Crystal	Symmetry	System	experiment	Functional	Remark	V/N [Å³/atom]
Ba2CoSbO6	Fm-3m	-	-	r2SCAN-L	not the ground state	13.3
V7Cr	I4/mmm	(001)-plane biaxial strain: +3%	-	DFT-LDA	-	12.6
MgPd2Cu	Fm-3m	-	-	r2SCAN+D3(BJ)-ATM	-	14.1
FeZn2Cu	P4/mmm	-	-	HSE06 hybrid DFT	-	13.3
HfMg	P4/nmm	-	-	AM05	-	22.0
Mg4AuTl	I422	-	-	DFT (PBEsol)	-	22.0
MgYScHfO6	R3	-	-	DFT-LDA	-	11.7
zinc oxide	-	(10-10)-plane biaxial strain: -1%	unstrained ZnO (P63mc): volume 11.80 Å³/atom (diffraction)	PET-OMAD-S (machine-learned potential)	-	11.7
Ag2CdZrS4	I-42m	(100)-plane biaxial strain: -0.5%	-	mBEEF	-	25.0
HfCrN	P4/nmm	-	-	SCAN	-	11.6
Mg2AlNbO6	R3	-	-	HSE06 hybrid DFT	-	10.0
Ca2AuN	R-3m	-	Ca2AuN (Cmcm): volume 19.89 Å³/atom (diffraction)	PBEsol+D3(BJ)	-	18.7
Sr2RuGa	R3m	(0001)-plane biaxial strain: -0.75%	-	r2SCAN meta-GGA	-	32.7
ScNiAl	P63/mmc	-	-	SG4	-	15.6
AlSiP	P3m1	[0001] axis strained uniaxially by -3%	-	PET-OMAD-S (machine-learned potential)	-	20.1
CsNaMg2As2	P4mm	-	-	PET-OMat-S (machine-learned potential)	-	29.8
LiCd2AlSe4	I-4	external pressure of 4 GPa	-	DFT (PBEsol)	-	23.4
MgHfPtZn	F-43m	(001)-plane biaxial strain: -0.75%	-	DFT (PBEsol)	-	16.6
Nb3Mo5	Cmmm	-	-	r2SCAN+SOC	-	16.4
NaCuC2	P4/mmm	(110)-plane biaxial strain: -1%	-	r2SCAN meta-GGA	-	16.8
yavapaiite-type BaGeP2O8	-	-	volume 12.95 Å³/atom (293 K, diffraction)	r2SCAN meta-GGA	-	13.0
Lu2NbPO8	P-42m	-	-	MACE-MPA-0+D3(BJ) (machine-learned potential)	-	11.1
Ba3CaZn4Ge4	C2/m	-	-	HISS	-	26.3
ScBiV2O8	I-4m2	-	-	r2SCAN meta-GGA	-	13.1